Simulation summary

DD-r2SCANH gives Tl2SCl4IBr (I4mm) (on the lattice of Cs2SCl4IBr) a calculated Eg^dir of 3.366 eV.
AM05 predicts that rhombohedral BaCuGe2 (R-3m) (fixed BaPdGe2 cell) (remark: doubtful: the average over energy may be far from the value at the Fermi level itself, and can even change the other way) has a density of states within about 0.2 eV of the Fermi energy of 0.487 states/eV per atom.
rMGGAC predicts that hexagonal AsBaLi (P63/mmc) has a calculated Eg^dir of 1.621 eV.
r2SCAN predicts that PdNiO2 (R-3m) (remark: without LO-TO splitting) has a top zone-centre optical mode of 626 cm^-1.
LDA gives tetragonal InMg2SnSr (I4mm) an E_f of -0.45 eV per atom.
rVV10 gives rhombohedral As2SSe2 (R-3m) (+1.5% isotropic strain within the (0001) plane) (remark: doubtful: the gap is so narrow that the bands may be crossed or inverted) a calculated Eg of 0.11 eV. Measurements on unstrained As2SSe2 (amorphous) find an optical gap of 1.62 eV (298 K, photon energy where absorption coefficient is about 8 cm-1, optical transmission).
HSE06 predicts that rhombohedral Pb2SnTe4Zn (R3m) has a calculated Eg of 0.00 eV.
OFR2 gives KGaO2 (I-42d) an effective mass of electrons of 0.38 m_e.
r2SCAN gives Sr2BiTaO6 (C2/m) an atomic volume of 14.8 Å^3/atom.
r2SCAN+rVV10 gives monoclinic Ge2PtS6 (C2/m) a length of lattice vector a of 12.90 Å, a lattice constant b of 3.461 Å, a lattice parameter c of 8.304 Å, a crystallographic density Dx of 4.986 g cm⁻³, a mean nearest-neighbour (NN) spacing of 2.369 Å and a lattice angle β of the conventional cell of 106.9 °.
PET-OMAD-S+D3(BJ) (machine-learned potential) predicts that monoclinic AlAs2Ga2P (Cm) has an E_f of -0.33 eV per atom.
r2SCAN+D3(BJ)-ATM predicts that tialite (dialuminium titanium pentaoxide) (+0.75% isotropic strain within the (100) plane) has a calculated Eg^dir of 3.737 eV.
r2SCAN gives tetragonal sodium tetraselenoantimonate (Na3SbSe4) (I-42m) a total (electronic + ionic) dielectric constant of 6.1.
HSE06 gives tetragonal Co2MgTa (P4/mmm) (+1.6% isotropic strain within the (001) plane) a density of states within about 0.2 eV of the Fermi energy of 0.364 states/eV per atom, a spin polarization around the Fermi energy of -18.40 % and a largest single-site spin moment (m_max) of 1.629 μ_B.
PET-MAD-S 1.6 (machine-learned potential) predicts that tetragonal CdK2SiTe4 (I-42m) has a single-crystal elastic constant C44 of 9.27 GPa, a νH of 0.259, a longitudinal wave velocity of the polycrystalline aggregate of 2.768 km/s, an aggregate shear-wave velocity VS of 1.579 km/s and a Debye temperature ΘD from the average sound velocity of 162.5 K.
PBEsol gives orthorhombic Mg3Se2Te (Imm2) a hole eff. mass (directional harmonic avg.) of 0.726 m_e, a G_Hill of 13.81 GPa, a Young's modulus (Voigt–Reuss–Hill average) of 37.46 GPa, a νH of 0.356 and a longitudinal wave velocity of the polycrystalline aggregate of 4.199 km/s.
PBEsol gives tetragonal HfN2OTi (I4mm) (remark: doubtful) an effective mass of electrons of 0.30 m_e.
RPA@r2SCAN gives trigonal AgScTe2 (P-3m1) an E_f of -0.91 eV per atom.
r2SCAN predicts that MgCd2BeS4 (Pm) has an average distance from the Be site to its 4 nearest neighbors of 2.208 Å.
PET-MAD-S 1.6 (machine-learned potential) gives orthorhombic AuSn (Fddd) an atomic volume of 22.7 Å^3/atom. In the lab, AuSn (P63/mmc) shows a volume of 22.35 Å³/atom (diffraction).
r2SCAN gives tetragonal AgAlCd2Te4 (I-42m) a length of lattice vector a of 6.468 Å, a lattice parameter c of 12.60 Å, a crystallographic density Dx of 5.481 g cm⁻³, a mean nearest-neighbour (NN) spacing of 2.707 Å, a shortest Te–neighbor distance in the first coordination shell of 2.636 Å and a distance from Te to its farthest first-shell neighbor of 2.834 Å.
LDA predicts that monoclinic AlLiO8Te2 (C2/m) (remark: doubtful: it includes the strain energy of another functional's geometry) has an E_f of -1.70 eV per atom.
r2SCAN gives tetragonal Hg2STe (I-42d) a single-crystal elastic constant C44 of 22.05 GPa, a νH of 0.367, a longitudinal wave velocity of the polycrystalline aggregate of 2.962 km/s, an aggregate shear-wave velocity VS of 1.359 km/s and a Debye temperature ΘD from the average sound velocity of 145.9 K.
r2SCAN predicts that cubic Al4Co3Sc (Im-3m) has a density of states within about 0.4 eV of the Fermi energy of 0.649 states/eV per atom, a spin polarization around the Fermi energy of 12.28 % and a largest single-site spin moment (m_max) of 0.654 μ_B.
HSE06 predicts that LaTi2CoIr (Cmcm) has a density of states within about 0.2 eV of the Fermi energy of 0.723 states/eV per atom.
PBEsol+DMFT gives rhombohedral MgMn6Se5Te2 (R3m) (remark: not the ground state) a largest screened d-shell local moment in the paramagnetic phase of 4.831 μ_B and an instantaneous d-shell moment (maximum over sites) of 4.848 μ_B.
HSE03+SOC predicts that Pb4CdS3Se2 (R3m) has a calculated Eg^dir of 0.780 eV.
MACE-MPA-0 (machine-learned potential) gives tetragonal CHfN3Ti3 (I4mm) a single-crystal elastic constant C44 of 171.1 GPa, a νH of 0.227, a longitudinal wave velocity of the polycrystalline aggregate of 8.330 km/s, an aggregate shear-wave velocity VS of 4.954 km/s and a Debye temperature ΘD from the average sound velocity of 750.7 K.
PBEsol gives Al5NAs2PSb (Cm) an atomic volume of 20.2 Å^3/atom.
r2SCAN gives In3NAsSb (P3m1) (+1% uniaxial strain along [1-100], other dimensions held) (remark: doubtful) a bulk resistivity at room temperature of 112.5 uOhm cm.
PET-MAD-S 1.6 (machine-learned potential) gives cubic Cu7P (Fm-3m) a lowest optical-branch frequency at the BZ center (negative for an imaginary mode) of 52.23 cm^-1.
r2SCAN gives hcp elemental iron (P63/mmc) (+1.5% isotropic strain within the (11-20) plane) an atomic volume of 10.1 Å^3/atom. Experiment gives unstrained Fe (Im-3m) a volume of 11.70 Å³/atom (8 K, diffraction).